Computed values

At the HSE06@PBE level, SrI₂ [#62] (under uniaxial strain of -0.75% in the [100] direction) shows a calculated Eg^dir of 4.727 eV. According to HSE06@PBE, WHfO₅ [#107] has a calculated Eg^dir of 3.272 eV. At the PBE0@PBE level, a freestanding sheet of Bi₃SbSe₆ (+1% in-plane uniaxial strain perpendicular to the shortest lattice vector) shows a calculated Eg^dir of 2.099 eV. At the r2SCAN+D3(BJ)-ATM level, AlS [P63mc] (on the lattice of GaS) shows a calculated Eg^dir of 2.749 eV. At the HSE06 level, ScBiAl2O6 [R3] shows a calculated Eg^dir of 4.307 eV. According to BLYP, InScN₂ [#8] has a calculated Eg^dir of 1.377 eV. According to HSE06@PBE, ZnSe [#181] has a calculated Eg^dir of 1.361 eV. Experiment gives ZnSe (F-43m) a band gap of 2.58 eV (298 K, direct). At the HSE06@PBE level, PbCsCl₃ [#140] shows a calculated Eg^dir of 3.050 eV. At the HSE06@PBE level, Al₂AsSb [#160] (under uniaxial strain of -4.5% in the [0001] direction) shows a calculated Eg^dir of 0.934 eV. According to LAK, ceria (CeO2) [Fm-3m] (+1.5% biaxial strain in the (111) plane) has a calculated Eg^dir of 2.196 eV. Experiment gives unstrained CeO2 (fluorite, Fm-3m) a smallest direct gap of 3.37 eV (powder, diffuse reflectance). At the PBEsol level, In₃BN₄ [#8] (remark: doubtful: the gap is so narrow that the bands may be crossed or inverted) shows a calculated Eg^dir of 0.115 eV. According to PBEsol, Cu2O [Pn-3m] (-0.75% biaxial strain in the (001) plane) has a calculated Eg^dir of 0.535 eV. Measurements on unstrained Cu2O (cubic, Pn-3m) find a band gap of 2.17 eV (298 K).